Computed values

GGA-PBEsol predicts that In3GaSb3P [Pm] has a formation energy of -0.07 eV per atom.
vdW-DF-cx predicts that intermetallic K2Ga3 [I4/mmm] has a volume of 27.5 Å³ per atom.
LDA predicts that SiGeN2O(100) [P2_1] (9.5 Å film) has a mean distance to the nearest neighbour of 1.669 Å, a distance between the film's outermost nuclei of 7.982 Å and a shortest distance between two atoms of 1.593 Å.
GGA-PBE gives LT-TiPtGe a lattice constant a of 5.988 Å, a density of 9.763 g/cm³, a mean distance to the nearest neighbour of 2.593 Å and a shortest distance between two atoms of 2.593 Å. Experimentally, it has a = 5.935 Å (powder, diffraction).
GGA-PBE gives intermetallic PtNi2 [Immm] a volume of 12.6 Å³ per atom.
vdW-DF-cx predicts that Sc2InAlGaN5 [Cm] (remark: doubtful: it includes the strain energy of another functional's geometry) has a formation energy of -1.27 eV per atom.
vdW-DF-cx predicts that SnGe2N4 [Imma] has a computed widest gap near the Fermi level of 0.705 eV and a computed gap between filled and empty levels of 0.705 eV.
GGA-PBE gives a neutral Mo-on-Se antisite (next to 3 Ta) in TaMoSe4 [P-6m2] (24-atom cell, from the pure elements) (remark: doubtful: it includes the strain energy of another functional's geometry) a formation energy of 3.74 eV.
r²SCAN predicts that Pb_{Al} (site 1 of 4) in GaAl4AsSb4 [P1] (1 in 12) has a lattice constant a of 4.361 Å, a lattice constant b of 6.102 Å, a lattice constant c of 11.41 Å, a mean distance from the doped site to its 4 nearest neighbours of 2.897 Å and a change in volume per atom of 2.524 %.
PBE+D3 gives In3GaSe4 [Pm] (remark: doubtful: it includes the strain energy of another functional's geometry) a formation energy of -0.54 eV per atom.
GGA-PBEsol predicts that Bi7Sb (bismuth antimonide) [R-3m] (far pair) (remark: doubtful: the cell, or its vacuum, may be too small for this result) has an interaction energy of the pair (negative for attraction) of -0.005 eV.
revPBE gives tetragonal WSi2 [I4/mmm] (under -3.6% of biaxial strain in the (001) plane) a density of states within about 0.4 eV of the Fermi level of 0.147 states/eV per atom.
GGA-PBE gives Pd substituting for Cu in LaCu2In [Fm-3m] (1 in 16) a density of states within about 0.4 eV of the Fermi level of 0.446 states/eV per atom.
GGA-PBEsol predicts that the (001) surface of FeCo4 [C2/m] (10.5 Å film) has a work function of 4.66 eV.
PET-OMAD-S (machine-learned potential) predicts that In4GaAlAs6 [Cm] has a volume of 26.3 Å³ per atom.
GGA-PBE gives BP [I-4m2] (under +1.6% of biaxial strain in the (001) plane) a lattice constant a of 3.266 Å and a lattice constant c of 4.519 Å.